{"compound": "HfTiS2Se2", "system": "freestanding sheet", "method": "r2SCAN", "VBM depth below vacuum [eV]": 5.8}
{"compound": "rutile MgF2", "method": "PBE", "remark": "without LO-TO splitting", "highest Γ-point phonon frequency [cm-1]": 494, "experiment": "highest zone-centre phonon = 511.2 cm⁻¹ (rutile, single crystal, 300 K, Raman spectroscopy)"}
{"compound": "Mg3SSeTe", "space_group": "P3m1", "system": "+1% uniaxial strain along [11-20], other dimensions held", "method": "PBE", "⟨d_NN⟩ [Å]": 2.572, "shortest bond length from Te to its first coordination sphere [Å]": 2.736, "longest Te–neighbour distance in the first coordination sphere [Å]": 2.812}
{"compound": "Ag2CoAl", "space_group": "P3m1", "system": "under an applied pressure of 2.5 GPa", "method": "r2SCAN", "DOS near E_F (about ±0.2 eV) [states/eV per atom]": 0.354, "spin polarization near E_F [%]": -12.28, "maximum site-projected spin moment [Bohr magnetons]": 1.627}
{"compound": "PdPt2", "space_group": "P-3m1", "system": "using the PdNi2 cell parameters", "method": "r2SCAN", "calculated energy gap [eV]": 0.0}
{"compound": "Ru2PtNi", "space_group": "P2/m", "method": "PBE", "V/N [Å³ per atom]": 14}
{"compound": "Sn2CGe", "space_group": "R3m", "method": "PET-OMat-S (machine-learned potential)", "c44 [GPa]": 30.27}
{"compound": "defect chalcopyrite ZnIn2Se4", "system": "-1% biaxial strain parallel to (001)", "method": "PBE", "elastic strain energy [meV/atom]": 0.819, "average of the two in-plane principal stresses (tension taken as positive) [GPa]": -0.470}
{"compound": "Zr2HfO6", "space_group": "I4/mmm", "system": "under an applied pressure of 6 GPa", "method": "r2SCAN", "unit-cell parameter a [Å]": 3.561, "c-axis length [Å]": 15.11, "D_calc [g/cm^3]": 7.922, "⟨d_NN⟩ [Å]": 2.177, "shortest bond length from Zr to its first coordination sphere [Å]": 2.184, "longest Zr–neighbour distance in the first coordination sphere [Å]": 2.186}
{"compound": "GaTaC2", "space_group": "R3m", "method": "PBE", "average electron effective mass [m_e]": 0.45}
{"compound": "Mg2Zn3O5", "space_group": "I-4m2", "system": "+1.5% strain along the [001] axis, no transverse cell relaxation", "method": "LDA", "average electron effective mass [m_e]": 0.22}
{"compound": "CaF2-type NiSi2", "method": "r2SCAN", "DOS near E_F (about ±0.2 eV) [states/eV per atom]": 0.276, "mean Fermi speed [10⁵ m/s]": 6.867}
{"compound": "In4AsSb3", "space_group": "P-43m", "method": "PBEsol", "E_form [eV atom⁻¹]": -0.1}
{"compound": "SrCr3Mn4O12", "space_group": "Im-3", "method": "PBE+U", "unit-cell parameter a [Å]": 7.532}
{"compound": "CsCl-type MnZn", "system": "+1.6% biaxial strain parallel to (001)", "method": "PBE", "DOS near E_F (about ±0.4 eV) [states/eV per atom]": 0.609, "frequency of the highest optical mode at Γ in the computed cell [cm-1]": 238.6, "maximum site-projected spin moment [Bohr magnetons]": 3.323, "elastic strain energy [meV/atom]": 0.163, "average of the two in-plane principal stresses (tension taken as positive) [GPa]": 0.293, "experiment": "unstrained Mn0.50Zn0.50 (alloy, β1, CsCl type, Pm-3m): ordered moment = 3.4 μB (for Mn, canted, total Mn moment, neutron diffraction)"}
{"compound": "TaVCo6", "space_group": "P-6m2", "system": "under an applied pressure of 12 GPa", "method": "SevenNet-l3i5 (machine-learned potential)", "V/N [Å³ per atom]": 11}
{"compound": "PbCaHf2O6", "space_group": "I-42m", "method": "PBE", "E_form [eV atom⁻¹]": -2.9}
{"compound": "NaBaZrBiO6", "space_group": "P4_2/mmc", "method": "r2SCAN", "ΔE relative to the F-43m configuration [meV/atom]": 1.160}
{"compound": "Sn2PbZrO6", "space_group": "Fm-3m", "method": "r2SCAN", "unit-cell parameter a [Å]": 8.368, "D_calc [g/cm^3]": 7.163, "⟨d_NN⟩ [Å]": 2.248}
{"compound": "BaSrGe2O6", "space_group": "P4/mmm", "method": "rigid-ion Morse (force field)", "arithmetic mean of the Voigt and Reuss shear moduli [GPa]": 101.0, "Hill Young's modulus E_H [GPa]": 258.1, "c11 [GPa]": 264.9, "c12 [GPa]": 162.4, "c13 [GPa]": 158.0, "c33 [GPa]": 258.7}
{"compound": "Sc3In2N5", "space_group": "Immm", "method": "r2SCAN", "calculated minimum direct band gap [eV]": 1.547}
{"compound": "SiGe9", "space_group": "Imm2", "method": "PBE", "Debye temperature from elastic constants [K]": 358.0}
{"compound": "Al8P7As", "space_group": "R3m", "method": "PET-OMAD-S (machine-learned potential)", "V/N [Å³ per atom]": 21}
{"compound": "antifluorite Rb2S", "space_group": "Fm-3m", "method": "LDA", "remark": "without LO-TO splitting", "highest Γ-point phonon frequency [cm-1]": 161}
{"compound": "CaSn3Se2S2", "space_group": "P4/mmm", "system": "(001)-plane biaxial strain: +2%, cell clamped out of plane", "method": "LDA", "elastic strain energy [meV/atom]": 9.491, "average of the two in-plane principal stresses (tension taken as positive) [GPa]": 2.962}
{"compound": "WCrB8", "space_group": "C2/m", "method": "PBEsol", "E_form [eV atom⁻¹]": -0.2}
{"compound": "rock-salt RbBr", "system": "ε_[001] = -3%, uniaxial", "method": "PBEsol", "V/N [Å³ per atom]": 39, "experiment": "unstrained RbBr (Fm-3m): volume = 40.65 Å³/atom (diffraction)"}
{"compound": "SrBi2O6", "space_group": "P-31m", "system": "-3% uniaxial strain along [0001]", "method": "PBEsol", "remark": "without LO-TO splitting", "highest Γ-point phonon frequency [cm-1]": 565}
{"compound": "FeIn2", "space_group": "Fmmm", "method": "MACE-MPA-0 (machine-learned potential)", "V/N [Å³ per atom]": 19}
{"compound": "MoSiC2", "space_group": "P3m1", "method": "LDA", "V/N [Å³ per atom]": 11}
{"compound": "SiSn", "space_group": "P-3m1", "method": "PBEsol", "mean Fermi speed [10⁵ m/s]": 4.823, "arithmetic mean of the Voigt and Reuss shear moduli [GPa]": 19.19, "Hill Young's modulus E_H [GPa]": 51.63, "c11 [GPa]": 71.46, "c12 [GPa]": 46.02, "c13 [GPa]": 38.71}
{"compound": "YScSb4", "space_group": "Amm2", "system": "-1.2% biaxial strain parallel to (100)", "method": "PBE", "DOS near E_F (about ±0.2 eV) [states/eV per atom]": 0.567}